First-principles data

With WC+SOC, we obtain for platinum a density of states N(E) averaged over approximately EF ± 0.2 eV of 1.604 states/eV per atom and a mean Fermi velocity ⟨vF⟩ of 4.004 10⁵ m/s.
Calculations on BeZnSnGeP4 (I-4) ([001]–[110] shear strain: +2.25%) with PBEsol yield a mean nearest-neighbour distance of 2.248 Å, a minimum distance from Be to its nearest neighbors of 2.150 Å and a maximum first-shell bond length around beryllium of 2.179 Å.
With PBEsol, we obtain for Sc5InN6 (C2/m) an E_f of -1.67 eV per atom.
With RPBE, we obtain for fcc ruthenium a density of states N(E) averaged over approximately EF ± 0.2 eV of 1.136 states/eV per atom, a mean Fermi velocity ⟨vF⟩ of 6.552 10⁵ m/s, a Voigt–Reuss–Hill shear modulus of 181.7 GPa, an aggregate Young's modulus Y (VRH) of 450.4 GPa, a C11 of 451.4 GPa and a C12 of 207.1 GPa. In experiments on Ru (P63/mmc), the Young's modulus is 410 GPa (293 K). In experiments on Ru (hcp, P63/mmc), the shear modulus is 173 GPa.
With PET-MAD-S 1.6 (machine-learned potential), we obtain for Ga5BN4As2 (P3m1) a Voigt–Reuss–Hill shear modulus of 74.62 GPa, an aggregate Young's modulus Y (VRH) of 190.0 GPa, a C11 of 238.9 GPa, a C12 of 86.68 GPa, a C13 of 78.54 GPa and a C33 of 294.6 GPa.
With PBEsol, we obtain for W2MoSi6 (C222) (+1% (001) biaxial strain, out-of-plane dimension fixed) a ΔE vs. the undeformed cell of 4.267 meV atom⁻¹ and a mean biaxial stress (tension positive) of 5.010 GPa.
Calculations on PtNiSi2 (Pmc21) with PBE yield a maximum first-shell bond length around nickel of 2.889 Å.
With PBE, we obtain for TaVS5 (Pm) (at a pressure of 5 GPa) a volume of 19.4 Å³/atom.
Calculations on Ga2AlP2As (P3m1) (-3.6% (0001) biaxial strain) with PBEsol+D3(BJ) yield a calculated band-gap energy of 0.85 eV.
Calculations on 21R-silicon carbide (uniaxial strain ∥ [1-100]: -3%) with EDIP (force field) yield a ΔE vs. the undeformed cell of 11.54 meV atom⁻¹ and a uniaxial stress (tension positive) of -11.84 GPa.
With PBEsol, we obtain for NbCu (R-3m) a volume of 15.0 Å³/atom.
With PET-OMAD-S (machine-learned potential), we obtain for GaP (F-43m) (on the lattice of InP) a polycrystalline P-wave velocity of 4.582 km s⁻¹, a S-wave velocity of the polycrystalline material of 3.270 km s⁻¹ and a θD from the mean sound velocity of 358.4 K. As measured, unstrained GaP (zincblende, F-43m) has a Debye temperature of 456 K.
With PBE, we obtain for Na3CuI4 (P-43m) a static k value of 5.0.
Calculations on NaCoZr2F11 (C2/m) (uniaxial strain ∥ [010]: +1%) with PBEsol yield a volume of 14.2 Å³/atom. Experiment gives unstrained NaCoZr2F11 (C2/m) a volume of 13.98 Å³/atom (293 K, diffraction).
Calculations on diamond-cubic Ge (Fd-3m) with MACE-MPA-0 (machine-learned potential) yield a bulk modulus B of 73 GPa. Experimentally, it has a bulk modulus of 75 GPa (4-coordinated).
Calculations on alpha-quartz beryllium fluoride with PBE yield a lattice constant a of 4.864 Å, a unit cell dimension c of 5.322 Å, a theoretical density of 2.148 g/cm³, a mean nearest-neighbour distance of 1.564 Å, a minimum distance from F to its nearest neighbors of 1.564 Å and a maximum first-shell bond length around fluorine of 1.566 Å. Experimentally, BeF2 (P3121) has a = 4.739, c = 5.179 Å (trigonal, α-quartz type). Experimentally, BeF2 (amorphous) has a density of 1.98 g/cm³.
Calculations on fluorite zirconia with GW (G0W0 from LDA) yield a calculated band-gap energy of 4.91 eV. In the lab, it shows a band gap of 5.8 eV (cubic fluorite, indirect).
Calculations on Sc3TaO7 (C2221) (-0.8% (010) biaxial strain) with mBJ yield a hole conductivity effective mass (directional harmonic mean) of 2.422 m0.
Calculations on AuNiSe2 (Amm2) (at a pressure of 4.5 GPa) with PBE yield a density of states N(E) averaged over approximately EF ± 0.4 eV of 0.750 states/eV per atom.
Calculations on calcium cyanamide (R-3m) ([0001]–[1-100] shear strain: +1.5%) with GLLB-SC yield a hole conductivity effective mass (directional harmonic mean) of 1.275 m0.
Calculations on CaB2SnO6 (R-3) (at 3 GPa) with PBEsol yield a lattice constant a of 4.856 Å, a unit cell dimension c of 15.81 Å, a theoretical density of 4.264 g/cm³, a mean nearest-neighbour distance of 1.542 Å, a minimum distance from O to its nearest neighbors of 1.379 Å and a maximum first-shell bond length around oxygen of 1.379 Å. When CaB2SnO6 (nordenskiöldine, R-3) at ambient pressure is measured, a = 4.853 Å. When CaB2SnO6 (nordenskiöldine, dolomite type, R-3) at ambient pressure is measured, the density is 4.2 g/cm³ (natural mineral).
Calculations on In3PSb2 (P3m1) with PBEsol yield a theoretical density of 5.452 g/cm³, a mean nearest-neighbour distance of 2.682 Å, a lattice constant a of 4.458 Å, a unit cell dimension c of 10.95 Å and an average of the 4 shortest interatomic distances from the In site of 2.736 Å.
Calculations on HfMn6Sn6 (P6/mmm) (+0.75% biaxial strain in the (0001) plane) with PBE yield an out-of-plane strain ε⊥ for the (0001) orientation of -0.299 %.
Calculations on ordered Ba0.5Sr0.5HfO3 (P4/mmm) with PET-OMAD-S (machine-learned potential) yield a volume of 14.0 Å³/atom.
Calculations on CuPt-ordered In0.5Ga0.5Sb (-0.75% (0001) biaxial strain) with r2SCAN yield a ΔE vs. the undeformed cell of 1.250 meV atom⁻¹ and a mean biaxial stress (tension positive) of -0.818 GPa.
With MACE-MPA-0 (machine-learned potential), we obtain for Ag3Mo (Fm-3m) (remark: not the ground state) a C11 of 91.74 GPa, a C12 of 104.2 GPa and a C44 of 74.80 GPa.
With GW (G0W0 from PBE), we obtain for Li2TaPO6 (R3) a calculated minimum direct band gap of 5.906 eV.
Calculations on ordered ZrS0.5SeTe0.5 (P3m1) with PBE+D3(BJ) yield a theoretical density of 5.590 g/cm³, a mean nearest-neighbour distance of 2.689 Å, a lattice constant a of 3.667 Å, a unit cell dimension c of 12.76 Å and an average of the 6 shortest interatomic distances from the Zr site of 2.724 Å.
Calculations on ordered MoSTe0.5Se0.5 (P3m1) (uniaxial strain ∥ [11-20]: -0.5%) with rev-vdW-DF2 yield a lattice constant a of 3.289 Å, a unit cell dimension c of 25.75 Å, a theoretical density of 6.389 g/cm³, a mean nearest-neighbour distance of 2.490 Å, a minimum distance from Te to its nearest neighbors of 2.714 Å and a maximum first-shell bond length around tellurium of 2.717 Å.
With r2SCAN, we obtain for Sn6SSe3Te2 (C2/m) a theoretical density of 6.008 g/cm³, a mean nearest-neighbour distance of 2.992 Å, a lattice constant a of 18.85 Å, a b lattice parameter of 4.320 Å, a unit cell dimension c of 8.635 Å and an angle β between the conventional lattice vectors a and c of 103.6 °.
With PBEsol, we obtain for Cu2ScAlO4 (P-6m2) a lattice constant a of 3.028 Å, a unit cell dimension c of 22.73 Å, a theoretical density of 4.842 g/cm³, a mean nearest-neighbour distance of 1.880 Å, a minimum distance from Sc to its nearest neighbors of 2.062 Å and a maximum first-shell bond length around scandium of 2.063 Å.
Calculations on CuTaS3 (Pnma) (uniaxial strain ∥ [001]: -2.25%) with PBE yield a calculated band-gap energy of 0.37 eV. When unstrained CuTaS3 (Pnma) is measured, the band gap is 1.24 eV (photoluminescence).